Simulation summary

GGA-PBEsol gives Ge_Ga in chalcopyrite CuGaSe2 (1/8 substitution) a lattice parameter a of 5.607 angstrom, a lattice parameter c of 11.16 angstrom, an average bond length at the dopant site (4 nearest neighbors) of 2.546 angstrom and a ΔV/V (per-atom volumes) of 0.965 %.

PET-OMat-S (machine-learned potential) predicts that V_Mg⁰ in magnesium aluminum boride MgAl3B8 (space group P6/mmm) (48 atoms per supercell, pure elements as reference) has a formation energy of 1.2 eV.

GGA-PBEsol predicts that Ru2FePb intermetallic (space group Fm-3m) has an average vF of 3.767 10⁵ m/s and a maximum local spin moment of 3.139 μ_B.

GGA-PBEsol gives SnSiO4(1 1 0) (space group I4_1/amd) (film 11.6 angstroms in thickness) an ionisation energy of 7.9 eV.

PET-MAD-S 1.6 (machine-learned potential) predicts that Mg3Sb2P4 (space group P-43m) has a mean atomic volume of 25 Å³ per atom.

PET-OMat-S (machine-learned potential) gives V_Se⁰ in wurtzite ZnSe (supercell size: 36 atoms, chemical potential limit: Se-rich) a formation energy of 3.4 eV.

r²SCAN gives GeSb2Se4 (space group R-3m) (remark: doubtful) a DOS near EF (about ±0.2 eV) of 0.267 states/eV per atom.

PBE0 predicts that the (1 0 0) surface plane of strontium titanium tin oxide Sr2TiSnO6 (space group I4/m) (film 5.6 angstroms in thickness) has an ionisation energy of 6.9 eV.

GGA-PBE predicts that the (100) surface of ZrGa3 (space group I4/mmm) (9.7 Å film) has a DOS near EF (about ±0.2 eV) of 0.614 states/eV per atom.

MACE-MPA-0 (machine-learned potential) predicts that δ-Ni2Al3(10-10) (film 10.5 angstroms in thickness) has a specific surface energy of 2.1 J m-2.

MACE-MPA-0 (machine-learned potential) predicts that IrCoGeSi (space group P2_1) (remark: without LO-TO splitting) has an ω_max(Γ) of 366 1/cm.

optB88-vdW predicts that wurtzite GaAs(10-10) (film 10.4 angstroms in thickness) has an ionisation energy of 5.0 eV. In the lab, GaAs (F-43m) shows an ionisation energy of 5.5 eV (photoemission threshold).

r2SCAN+rVV10 predicts that K2MgNiF6 (space group P4/mmm) has a maximum local spin moment of 1.779 μ_B.

HSE06 gives Ge2STe (space group Cm) a calculated VBM–CBM gap of 0.7 eV.

GFN1-xTB (tight binding) predicts that V_Si⁰ (site 8 of 9) in Si3C (space group P3m1) (simulation box of 36 atoms) has a DOS near EF (about ±0.4 eV) of 0.204 states/eV per atom.

HSE06 gives the (100) surface of ZrTiO4 (space group I-4m2) (7.8 Å film) an EA of 3.3 eV.

HSE06 gives In3PAsSb (space group Cm) a calculated VBM–CBM gap of 0.5 eV.

GFN1-xTB (tight binding) gives Sn2SiGe5 (space group P3m1) a mean atomic volume of 26 Å³ per atom.

PET-OMat-S (machine-learned potential) predicts that B2AlN3(1 0 0) (space group I-4m2) (film 5.4 angstroms in thickness) has a specific surface energy of 0.6 J m-2.

GGA-PBEsol predicts that Sc_Ti (site 1 of 2) in barium strontium titanium oxide Ba2SrTi3O9 (space group Pm) (1/6 substitution) (remark: doubtful: it includes the strain energy of another functional's geometry) has a substitutional energy of 1.3 eV.

GGA-PBEsol gives orthorhombic PtSi(0 0 1) (film 11.8 angstroms in thickness) a DOS near EF (about ±0.2 eV) of 0.280 states/eV per atom.

PBE0@PBE predicts that the (11-20) surface of SnSiC2 (space group P63mc) (8.4 Å film) has an ionisation energy of 5.5 eV.

PBE+D3(BJ) gives In4Ga2Al2SbAs7 (space group Amm2) an excess enthalpy over a mechanical mixture of Pmm2 In2GaAlSb4 and Pmm2 In2GaAlAs4 of 5.605 meV atom⁻¹.

GGA-PBE predicts that O substituting for C in a sheet of C (1 in 32) has an EA of 3.4 eV.

SCAN predicts that Cu_Fe in lithium iron phosphide LiFeP (space group P4/nmm) (1/8 substitution) (remark: doubtful: it includes the strain energy of another functional's geometry) has a substitutional energy of 0.3 eV.

GGA-PBEsol predicts that OsRuAl4 intermetallic (space group C2/m) has a lattice parameter a of 8.925 angstrom, a b-axis length of 3.141 angstrom, a lattice parameter c of 6.277 angstrom, a D_calc of 8.047 g/cc, a mean nearest-neighbor separation of 2.588 angstrom and a β (conventional cell) of 110.6 °.

GGA-PBEsol predicts that P_Ga⁰ (next to 3 P and 1 Sb) in Ga2Al2PSb3 (space group R3m) (simulation box of 32 atoms) has a DOS near EF (about ±0.4 eV) of 0.085 states/eV per atom.

HSE06@PBE predicts that the lanthanum lutetium sulfide LaLuS3 (space group P2_1/m) has a calculated min. direct gap of 2.914 eV.

EAM (force field) gives CoPdNi (space group P3m1) a bulk modulus B0 of 160 GPa.

r²SCAN predicts that the titanium tantalum tungsten silicide Ti2TaWSi4 (space group Pmm2) has a DOS near EF (about ±0.4 eV) of 0.421 states/eV per atom.

GGA-PBEsol gives face-centered cubic La(0 0 1) (film 10.3 angstroms in thickness) a workfunction of 2.8 eV. In experiments on La (P63/mmc), the work function is 3.5 eV (photoelectric measurement).

MACE-MPA-0 (machine-learned potential) gives Ni_Si in Pd2GeSi (space group Pmc2_1) (1/8 substitution) a substitutional energy of 0.9 eV.